First-principles data

1. In4PbSi (R3m): PBEsol lattice constant c 28.78 Å, density 7.214 g/cm³, mean distance to the nearest neighbour 2.921 Å
2. dipotassium sodium hexafluoroaluminate (K2NaAlF6) (Fm-3m), biaxial ε_∥ = +0.75%, (111) plane: PBE+D3 mean electron effective mass 0.54 electron masses
3. ScTiN2 (P4/mmm), at p = 5 GPa: PBEsol calculated band gap 0.00 eV
4. TaTiNb2Cu4 (P4mm), at p = 8 GPa: vdW-DF2 volume 15.2 Å³ per atom
5. Hf2ZrC3 (Cmcm), biaxial ε_∥ = -1.6%, (001) plane: PBE volume 12.4 Å³ per atom
6. ordered Sn0.5Ge0.25Si0.25 (Pmm2), +1.5% biaxial (100) strain at constant perpendicular cell length: PBEsol density of states within about 0.2 eV of the Fermi level 0.083 states/eV per atom, energy relative to the unstrained cell 4.903 meV/atom, mean in-plane stress, positive in tension 1.893 GPa
7. CoNi2Si6 (P-3m1), -3% biaxial strain in the (0001) plane: GFN1-xTB (tight binding) (remark: doubtful: it relaxed to a cell whose proportions differ from the given one's by over 8%) energy relative to the unstrained cell -5.342 meV/atom, mean in-plane stress, positive in tension 2.303 GPa
8. Ag2HfMoF12 (Cmmm), +2% uniaxial strain along [010], other dimensions held: rev-vdW-DF2 mean distance to the nearest neighbour 1.971 Å, shortest distance from Ag to its first shell of neighbours 2.252 Å, longest distance from Ag to its first shell of neighbours 2.490 Å
9. Ni3Cu4 (I4/mmm), at p = 12 GPa: PBEsol lattice constant a 2.442 Å, lattice constant c 24.17 Å, density 9.911 g/cm³, mean distance to the nearest neighbour 2.423 Å, shortest distance from Cu to its first shell of neighbours 2.434 Å, longest distance from Cu to its first shell of neighbours 2.474 Å
10. Bi2SeTe2, two-dimensional (2D) nanosheet: HSE06 calculated smallest direct gap 1.704 eV
11. TiSiC2 (P3m1): GW (G0W0@PBE) calculated band gap 1.69 eV
12. BiAsSTe2 (R3m): PBE+D3(BJ) volume 26.9 Å³ per atom
13. CdZnSSe (Pmm2), at p = 1 GPa: GLLB-SC calculated smallest direct gap 2.096 eV [measured: Cd0.5Zn0.5S0.5Se0.5 (wurtzite, P63mc): band gap = 2.45 eV (film, 300 K, optical transmission)]
14. Bi2Se2Te, two-dimensional (2D) nanosheet, under an in-plane biaxial strain of +0.75%: PBE calculated band gap 1.03 eV
15. ordered Mg0.75Zn0.25O (C2/m), ordered C2/m structure with 42% unlike-atom pairs: PBEsol calculated band gap 3.18 eV
16. TlIn2P3 (P3m1), +1.5% [1-100] uniaxial strain: SevenNet-l3i5 (machine-learned potential) (remark: without LO-TO splitting) highest zone-center phonon frequency 325 cm⁻¹
17. Ag2Nb3S6Te (Amm2): rSCAN calculated band gap 0.00 eV
18. A15 trivanadium silicide (Pm-3n), at p = 4 GPa: LAK calculated band gap 0.00 eV [measured: V3Si (Pm-3n) at ambient pressure: band gap = 0 eV (a metal, no gap)]
19. face-centered cubic metallic lithium: PBEsol bulk modulus 14 GPa [measured: Li (bcc, Im-3m): bulk modulus = 11.402 GPa (298 K, annealed)]
20. Mg10Al3In (Cm): PBE formation energy -0.01 eV per atom
21. InAlNSb (P3m1): HSE06 calculated band gap 0.00 eV
22. MgCdS2 (P3m1), at 4 GPa: LDA lattice constant a 3.957 Å, lattice constant c 6.381 Å, density 3.854 g/cm³, mean distance to the nearest neighbour 2.397 Å, shortest distance from Cd to its first shell of neighbours 2.443 Å, longest distance from Cd to its first shell of neighbours 2.452 Å
23. Ni6Ge2Si (P-6): r²SCAN density of states within about 0.2 eV of the Fermi level 0.380 states/eV per atom
24. CaAgO2 (Cmme): PBEsol volume 13.1 Å³ per atom